Calculated properties

1. SnPO4 (No. 12): DFT-HSE06 calculated smallest valence-to-conduction band separation at the same k-point 4.84 eV, calculated band gap with SOC 4.54 eV, calculated SOC-corrected minimum direct gap 4.82 eV
2. PrSCl (No. 14): DFT-HSE06 (remark: 4f levels left out) calculated smallest valence-to-conduction band separation at the same k-point 3.73 eV
3. AgTi2(AsO4)3 (No. 167): DFT-HSE06 calculated smallest valence-to-conduction band separation at the same k-point 3.56 eV, calculated band gap with SOC 3.47 eV
4. C12H8N4O9 (No. 2): DFT-HSE06 calculated smallest valence-to-conduction band separation at the same k-point 3.28 eV, calculated band gap with SOC 3.26 eV
5. AgNiF5 (No. 15): DFT-HSE06 calculated smallest valence-to-conduction band separation at the same k-point 1.48 eV
6. Mg4(CN2)N2 (No. 62): GW (G0W0@r2SCAN) calculated smallest valence-to-conduction band separation at the same k-point 3.86 eV, quasiparticle weight at the valence band maximum 0.77, renormalisation factor Z at the conduction-band minimum 0.82
7. Rb2CaCrCl6 (I4/mmm): DFT-HSE06 calculated smallest valence-to-conduction band separation at the same k-point 3.12 eV
8. barium manganese niobate (Ba3MnNb2O9) (No. 164): DFT-HSE06 calculated smallest valence-to-conduction band separation at the same k-point 3.05 eV
9. AgPbSF (P4/nmm): DFT-HSE06 calculated smallest valence-to-conduction band separation at the same k-point 2.63 eV, calculated band gap with SOC 2.00 eV, calculated SOC-corrected minimum direct gap 2.42 eV
10. Ca2OTe (P4/nmm): DFT-HSE06 calculated smallest valence-to-conduction band separation at the same k-point 2.77 eV, calculated band gap with SOC 2.55 eV, calculated SOC-corrected minimum direct gap 2.55 eV
11. Li2PHSe4 (No. 31): DFT-HSE06 calculated smallest valence-to-conduction band separation at the same k-point 2.57 eV, calculated band gap with SOC 2.29 eV
12. Tl2ThTeO6 (Fm-3m): DFT-HSE06 calculated smallest valence-to-conduction band separation at the same k-point 3.39 eV, calculated band gap with SOC 3.35 eV, calculated SOC-corrected minimum direct gap 3.35 eV
13. TlCrO4Br (No. 12): DFT-HSE06 calculated smallest valence-to-conduction band separation at the same k-point 2.59 eV, calculated band gap with SOC 2.50 eV, calculated SOC-corrected minimum direct gap 2.57 eV
14. KCuFe(PO4)2 (No. 14): r2SCAN+U calculated smallest valence-to-conduction band separation at the same k-point 1.74 eV
15. LuWO4 (No. 88): DFT-HSE06 calculated smallest valence-to-conduction band separation at the same k-point 1.81 eV
16. C21H16N2 (No. 2): DFT-HSE06 calculated smallest valence-to-conduction band separation at the same k-point 4.23 eV, calculated band gap with SOC 4.15 eV
17. Cs3YAc2O6 (No. 12): DFT-HSE06 calculated smallest valence-to-conduction band separation at the same k-point 3.84 eV, calculated band gap with SOC 3.61 eV, calculated SOC-corrected minimum direct gap 3.61 eV
18. C11H20Cl2GeN2 (No. 9): DFT-HSE06 calculated smallest valence-to-conduction band separation at the same k-point 4.55 eV, calculated band gap with SOC 4.55 eV
19. TlAc2US6 (No. 146): DFT-HSE06 calculated smallest valence-to-conduction band separation at the same k-point 1.96 eV
20. C4N4Te (No. 19): DFT-HSE06 calculated smallest valence-to-conduction band separation at the same k-point 2.25 eV, calculated band gap with SOC 2.26 eV, calculated SOC-corrected minimum direct gap 2.26 eV
21. Ga2Te2ICl (Cm): r2SCAN+rVV10 calculated smallest valence-to-conduction band separation at the same k-point 1.32 eV, calculated band gap with SOC 0.84 eV
22. ThOI (No. 166): DFT-HSE06 calculated smallest valence-to-conduction band separation at the same k-point 1.27 eV, calculated band gap with SOC 0.98 eV, calculated SOC-corrected minimum direct gap 1.25 eV
23. CuMgP2O7 (No. 5): r2SCAN+U calculated smallest valence-to-conduction band separation at the same k-point 2.30 eV
24. C16H22STi (P-1): DFT-HSE06 calculated smallest valence-to-conduction band separation at the same k-point 3.61 eV, calculated band gap with SOC 3.59 eV
25. C16H26Cl2N4O4Pt (No. 2): DFT-HSE06 calculated smallest valence-to-conduction band separation at the same k-point 2.85 eV, calculated band gap with SOC 2.86 eV, calculated SOC-corrected minimum direct gap 2.88 eV
26. KCeFeS3 (No. 63): DFT-HSE06 calculated smallest valence-to-conduction band separation at the same k-point 1.16 eV
27. KVMoF6 (No. 149): DFT-HSE06 calculated smallest valence-to-conduction band separation at the same k-point 3.53 eV
28. Ba2(BO3)Cl (No. 164): DFT-HSE06 calculated smallest valence-to-conduction band separation at the same k-point 4.83 eV, calculated band gap with SOC 4.83 eV
29. Ga4SnS7 (Pmn21): DFT-HSE06 calculated smallest valence-to-conduction band separation at the same k-point 3.64 eV, calculated band gap with SOC 3.55 eV, calculated SOC-corrected minimum direct gap 3.61 eV; vs measured: Ga4SnS7 (Pc): band gap = 3.1 eV
30. CuNiFeF6 (No. 102): DFT-HSE06 calculated smallest valence-to-conduction band separation at the same k-point 1.29 eV
31. WMo3Se2S6 (No. 156): DFT-HSE06 calculated smallest valence-to-conduction band separation at the same k-point 1.26 eV, calculated band gap with SOC 1.12 eV, calculated SOC-corrected minimum direct gap 1.12 eV
32. PaIBr (No. 12): DFT-HSE06 calculated smallest valence-to-conduction band separation at the same k-point 0.52 eV